We ran HSE06, with r²SCAN's spin-orbit correction on SnMgCu2S4 (space group I-4, No. 82) (light: sun, lifetime: 1, gap: HSE06, bands: semilocal) and found that its theoretical band gap in the cell is 1.52 eV. Experimentally, SnMgCu2S4 (I-4) has a band gap of 1.55 eV (film, optical absorption).
When Fe6H (space group C2/m, No. 12) is calculated with DFT-r2SCAN, the density is 7.70 g/cm³, the energy above competing phases is 9 meV/atom, the cohesive energy is 4.32 eV/atom and the states at Fermi level is 0.58 per eV per atom.
When VBO4 (space group I41/amd) is calculated with DFT-HSE06, the theoretical band gap is 2.44 eV.
We ran DFT-r2SCAN on Pb3Mg4Na4 (space group Immm, No. 71) and found that its formation energy is -0.21 eV/atom.
We ran DFT-r2SCAN on GaMnPd2 (space group I4/mmm, No. 139) and found that its density is 9.64 g/cm³, its energy above competing phases is 12 meV/atom, its cohesive energy is 4.16 eV/atom and its states at Fermi level is 0.41 per eV per atom.
We ran DFT-r2SCAN on AgHf2BO6 (space group P-1) and found that its formation energy is -2.90 eV/atom.
We ran r²SCAN+U on GaFeMnNi3O8(01-12) surface (space group R3m, No. 160) (remark: may be polar) and found that its surface energy is 1.55 J/m2.
When MoYSbO7 (space group P21/c, No. 14) is calculated with r²SCAN+rVV10, the density is 5.55 g/cm³, the energy above competing phases is 21 meV/atom and the cohesive energy is 5.74 eV/atom.
When HfBiYO5 (space group P212121, No. 19) is calculated with r²SCAN+rVV10, the formation energy is -3.11 eV/atom.
When Zr2Na2Sb2O (space group I4/mmm, No. 139) is calculated with DFT-r2SCAN, the net magnetic moment is 0.00 μB/atom.
When SiO (space group C2, No. 5) is calculated with DFT-r2SCAN, the net magnetic moment is 0.00 μB/atom.
We ran DFT-r2SCAN on InGeO (space group C2/m, No. 12) and found that its net magnetic moment is 0.00 μB/atom.
We ran DFT-r2SCAN on GaTi2B2(11-20) surface (space group P-6m2, No. 187) and found that its surface energy is 2.50 J/m2.
We ran PBEsol+DMFT at 600 K with a fixed double counting, paramagnetic on Ni2Pd2Au (space group P-3) and found that its paramagnet's gap by DMFT is 0.0 eV, its mass enhancement by DMFT is 1.90, its electronic heat capacity coefficient γ by DMFT, per formula unit is 51.6 mJ/(mol K²), its largest instantaneous local moment along one axis by DMFT is 1.06 μB and its paramagnet's largest lasting local moment along one axis by DMFT is 0.40 μB.
When MnNb3P4 (space group Pnnm, No. 58) is calculated with r²SCAN+rVV10, the density is 5.99 g/cm³, the energy above competing phases is 99 meV/atom, the cohesive energy is 5.64 eV/atom and the states at Fermi level is 0.42 per eV per atom.
When MoZrN2(011) surface (space group Pnma, No. 62) is calculated with DFT-r2SCAN, the surface energy is 2.14 J/m2.